First-principles data

compound & space group & method & remark & result & measured \\
\hline
CrAgLiF$_6$ & P312, trigonal & HSE & - & net magnetic moment 0.00 μB/atom & - \\
RhPt$_2$Te$_4$ & P-3m1, trigonal & r²SCAN+rVV10 & - & net magnetic moment 0.00 μB/atom & - \\
CrTl$_3$Br$_4$Cl & C2/c, monoclinic & r²SCAN+U+rVV10 & the magnetic order is undecided & largest atomic moment 3.51 μB; magnetisation 0.17 T; lead of parallel spins over the best other order 0.0 meV per magnetic atom & - \\
NiK$_2$Br$_6$ & Fm-3m, cubic & r²SCAN+rVV10 & - & density 4.02 g/cm³; cohesive energy 2.69 eV/atom & - \\
titanium(III) sulfide & R-3c, rhombohedral & r²SCAN & - & net magnetic moment 0.00 μB/atom & - \\
Mg2As2O5 & C2/c & GGA-PBE & - & net magnetic moment 0.00 μB/atom & - \\
Ni$_2$KTe$_2$ & I4/mmm, tetragonal & r²SCAN & - & volume 24.0 Å³/atom & - \\
Zr$_3$Cu$_4$Ba$_2$S$_{10}$ & C2/m, monoclinic & GGA-PBEsol & - & formation energy -1.32 eV/atom & - \\
InSr$_2$RbBr$_6$ & P2$_1$/m, monoclinic & HSE & - & calculated least direct gap 4.49 eV & - \\
CrFe$_4$Ba$_3$O$_{12}$ & C2, monoclinic & r²SCAN+U & - & volume 16.3 Å³/atom & - \\
CrTl$_2$KCl$_6$ & R-3, rhombohedral & HSE & - & calculated least direct gap 3.59 eV & - \\
Cu$_4$Na$_5$O$_9$ & P-1, triclinic & r²SCAN & - & formation energy -1.06 eV/atom & - \\
AgBa2TeO6 & I4/m & GGA-PBE & - & net magnetic moment 0.09 μB/atom & - \\
Fe$_2$BaSe$_4$ & I-4, tetragonal & r²SCAN+rVV10 & - & largest atomic moment 3.48 μB; magnetisation 0.00 T; lead of parallel spins over the best other order -378.9 meV per magnetic atom & Fe2BaSe4 (I4/m): ordered moment = 2.09 μB (for Fe, at 2 K, by neutron diffraction, on a powder) \\
HgAgRb$_2$F$_6$ & I4/m, tetragonal & r²SCAN & - & density 5.54 g/cm³; energy above competing phases 10 meV/atom; cohesive energy 3.12 eV/atom & - \\
TlCu2InTe4 & I-4 & r²SCAN & - & density 6.43 g/cm³; energy above competing phases 16 meV/atom; cohesive energy 2.94 eV/atom; states at Fermi level 0.025 per eV per atom & - \\
MnPO4·H2O & C2/c & r²SCAN+U+rVV10 & - & formation energy -1.95 eV/atom & - \\
FeLi$_2$Te$_2$ & Ibam, orthorhombic & r²SCAN & - & volume 23.0 Å³/atom & - \\
InSb$_2$Se$_3$ & P-3m1, trigonal & r²SCAN+rVV10 & - & formation energy -0.38 eV/atom & - \\
K4PdSn4 & I222 & r²SCAN & - & calculated least direct gap 0.77 eV & - \\
NbFePb$_2$O$_6$ & Amm2, orthorhombic & r²SCAN+U & - & formation energy -2.04 eV/atom & - \\
NaFeCuAs2 & I-4m2 & r²SCAN & - & shear modulus 13.3 GPa; Young's modulus 34.9 GPa & - \\
PaCsS$_3$ & P6$_3$/mmc, hexagonal & r²SCAN+rVV10 & - & net magnetic moment 0.00 μB/atom & - \\
CsMnCl4 & P4/mbm & r²SCAN+U fit to orders & - & magnon bandwidth by the fit to orders 130 meV; Curie-Weiss temperature by the fit to orders 504 K; mean-field Néel temperature by the fit to orders 504 K & - \\